Simulation summary

NiLaCa<sub>2</sub>Sr [P4/mmm, No. 123], -2.25% biaxial strain in the (100) plane, other dimensions held / PBEsol / lowest Γ-point phonon frequency excluding acoustic modes (imaginary reported as negative): 53.23 1/cm
NiSnIn [Imma] / AM05 / mean density of states in a window of roughly ±0.2 eV centred on E<sub>F</sub>: 0.476 states/eV per atom
alpha-SnS [Pnma, No. 62] / LDA / calculated E<sub>g</sub> (direct): 1.109 eV; vs lab value: smallest direct gap 1.3 eV (alpha-SnS, orthorhombic Pnma, single crystal, 300 K, spectroscopic ellipsometry)
Mo<sub>2</sub>WNb [F-43m, No. 216] / PBEsol / bulk modulus K: 267 GPa
AgCuFr<sub>2</sub>SO<sub>3</sub> [Cm, No. 8] / HISS / electron band mass: 1.08 m0
InTlS [Cmcm, No. 63] / PET-MAD-S 1.6 (machine-learned potential) / atomic volume: 27.7 Å^3/atom
VBa<sub>2</sub>S<sub>2</sub>Se<sub>2</sub> [I4/mmm, No. 139], on the lattice of Ba2TaS2Se2 / HSE06 / calculated E<sub>g</sub>: 0.00 eV
Al<sub>3</sub>NiIr<sub>2</sub>Ti<sub>3</sub> [P-62m, No. 189], +3% biaxial strain in the (0001) plane / LDA / mean density of states in a window of roughly ±0.2 eV centred on E<sub>F</sub>: 0.580 states/eV per atom / elastic strain energy: 25.41 meV per atom / average in-plane normal stress (+ tensile, − compressive): 9.097 GPa